{"compound": "SrMgBr4", "space_group": "P4/mmm, no. 123", "method": "PET-MAD-S 1.6 (machine-learned potential)", "mean atomic volume [Å^3/atom]": 30}
{"compound": "In2GaN3", "space_group": "P-3m1", "system": "+2.25% biaxial strain in the (10-10) plane", "method": "PET-OMAD-S (machine-learned potential)", "mean atomic volume [Å^3/atom]": 12}
{"compound": "calcite-type ScBO3", "space_group": "R-3c", "system": "at 3 GPa", "method": "r2SCAN", "computed bandgap energy [eV]": 4.8}
{"compound": "weberite Na2NiCrF7", "method": "PBE+U", "mean atomic volume [Å^3/atom]": 13, "expt.": "volume = 12.37 Å³/atom (diffraction)"}
{"compound": "orthorhombic zinc silicon nitride", "system": "+1% [100] uniaxial strain", "method": "optB88-vdW", "harmonic average of the effective mass of holes over crystal directions [mₑ]": 1.191, "total energy per atom referenced to zero strain [meV per atom]": 0.954, "axial stress under uniaxial loading (tensile positive) [GPa]": 2.933}
{"compound": "RhCd", "space_group": "P63/mmc, no. 194", "method": "PET-MAD-S 1.6 (machine-learned potential)", "mean atomic volume [Å^3/atom]": 20}
{"compound": "RbMgNdHg", "space_group": "F-43m, no. 216", "method": "PET-OMat-S (machine-learned potential)", "remark": "not the ground state", "mean atomic volume [Å^3/atom]": 33}
{"compound": "In3P2As", "space_group": "P3m1, no. 156", "method": "PBE", "G_Hill [GPa]": 28.60, "aggregate Young's modulus Y (VRH) [GPa]": 73.12, "elastic stiffness constant C11 [GPa]": 98.94, "elastic stiffness constant C12 [GPa]": 36.49, "elastic stiffness constant C13 [GPa]": 29.61, "elastic stiffness constant C33 [GPa]": 106.0}
{"compound": "In4Sb3Bi", "space_group": "P-4m2, no. 115", "method": "PBE+D4", "formation energy [eV atom⁻¹]": 0.0}
{"compound": "Cd5Zn5S2Te8", "space_group": "Cm, no. 8", "method": "PBEsol", "lattice parameter along the a axis [angstrom]": 35.62, "b [angstrom]": 4.340, "c-axis length [angstrom]": 7.526, "crystal density [g cm⁻³]": 5.647, "mean distance to the closest neighbouring atom [angstrom]": 2.599, "β (conventional cell) [°]": 93.94}
{"compound": "HfSi (hafnium monosilicide)", "space_group": "F-43m, no. 216", "method": "PET-OMat-S (machine-learned potential)", "mean atomic volume [Å^3/atom]": 28, "expt.": "HfSi (Pnma): volume = 16.97 Å³/atom (diffraction)"}
{"compound": "MgCuO2", "space_group": "P-6m2, no. 187", "system": "+2% equibiaxial strain in (0001)", "method": "PBEsol+U", "average DOS within approximately ±0.2 eV of the Fermi level [states/eV per atom]": 0.310, "mean Fermi velocity ⟨vF⟩ [10⁵ m/s]": 3.548, "average in-plane stress (σxx + σyy)/2 (tensile > 0) [GPa]": 4.524}
{"compound": "NbCo2Al", "space_group": "P4/mmm, no. 123", "method": "SevenNet-l3i5 (machine-learned potential)", "remark": "without LO-TO splitting", "maximum zone-center phonon frequency (no LO-TO splitting) [cm^-1]": 298}
{"compound": "GaAl2As3", "space_group": "P3m1, no. 156", "method": "HSE06@PBE", "computed bandgap energy [eV]": 1.9}
{"compound": "Pt", "space_group": "Im-3m", "method": "EAM (force field)", "mean atomic volume [Å^3/atom]": 15, "expt.": "Pt (Fm-3m): volume = 15.08 Å³/atom (diffraction)"}
{"compound": "Sr3HfSn2O9", "space_group": "P4/mmm, no. 123", "method": "LAK", "remark": "doubtful: it includes the strain energy of another functional's geometry", "formation energy [eV atom⁻¹]": -3.0}